According to HSE06 hybrid DFT, a neutral gold vacancy defect (Vac_Au) in Pt5Au4 in I4/mmm (27-atom cell, Pt-rich) (remark: doubtful: it includes the strain energy of another functional's geometry) has a formation enthalpy of 1.2 eV.

At the PET-OMat-S (machine-learned potential) level, Fe6CrMo2Mn3 in Immm shows a heat of formation of 0.1 eV atom⁻¹.

According to r²SCAN-L, a neutral gold vacancy defect (Vac_Au) in PtPd3Au2 in P4/mmm (24-atom cell) has a N(E) within ~0.4 eV of EF of 1.194 states/eV per atom.

According to WC, a substitutional gallium impurity at the aluminum site (Ga_Al) in Sr3Al2Sn4 in C2/m (1 in 6) has a N(E) within ~0.4 eV of EF of 0.247 states/eV per atom.

According to r2SCAN meta-GGA, AgGaTe2 (silver gallium ditelluride) in R3m has a V/N of 31 A^3/atom. Experimentally, AgGaTe2 (I-42d) has a volume of 29.51 Å³/atom (diffraction).

At the r2SCAN meta-GGA level, the (100) surface of RuN2 in Pnnm (8.1 Å film) (remark: doubtful: it includes the strain energy of another functional's geometry) shows a surface energy γ of 2.5 J/m².

According to vdW-DF2, YZr5Ti6Ir6 in P-1 (far pair) has a N(E) within ~0.4 eV of EF of 0.846 states/eV per atom.

At the r2SCAN meta-GGA level, Si substituting for Al (next to 3 Al, 3 Co, 3 Cu and 2 Ir) in IrCo2Cu2Al5 in C2/m (1 in 15) shows a substitution energy E_sub of 0.0 eV.

According to WC, a substitutional germanium impurity at the aluminum site (Ge_Al) (next to 2 Al, 8 Cu and 2 Ti) in TiNiCu4Al2 in Pmmm (under +1% of biaxial strain in the (010) plane ({100} on the underlying tetragonal axes), 25% Ge) has a N(E) within ~0.4 eV of EF of 0.571 states/eV per atom.

At the r2SCAN meta-GGA level, Nb2W2CN3 in P3m1 shows a heat of formation of -0.8 eV atom⁻¹.

According to HSE06 hybrid DFT, the (100) surface plane of LaRuFeP2 in I-4m2 (3.9 Å film) has a calculated electronic band gap of 0.0 eV.

At the DFT (PBEsol) level, KTi3O6 in P21/m shows a net magnetization of 0.1 μB per atom.

According to HSEsol+SOC, Sc4Pd4SnPb in P4/m has a N(E) within ~0.4 eV of EF of 0.384 states/eV per atom and a mixing enthalpy with respect to P4/mbm Sc2Pd2Sn and P4/mbm Sc2Pd2Pb of -0.951 meV atom⁻¹.

According to r²SCAN+D3(BJ)+SOC, the (0001) surface plane of hexagonal LaH3O3 (9.5 Å film) has a surface energy γ of 0.8 J/m².

According to HSE06 hybrid DFT, CaZn2TeO6 in R3 has a calculated largest gap near EF of 4.012 eV and a calculated highest occupied to lowest unoccupied eigenvalue gap of 4.012 eV.

At the DFT (PBEsol) level, a neutral oxygen vacancy defect (Vac_O) in LuFe4Cu3O12 in Im-3 (40-atom cell) shows a N(E) within ~0.4 eV of EF of 0.622 states/eV per atom, a spin polarization near EF of -34.92 %, a total spin moment per cell of 13.22 μ_B and a largest local magnetic moment (spin contribution) of 2.005 μ_B.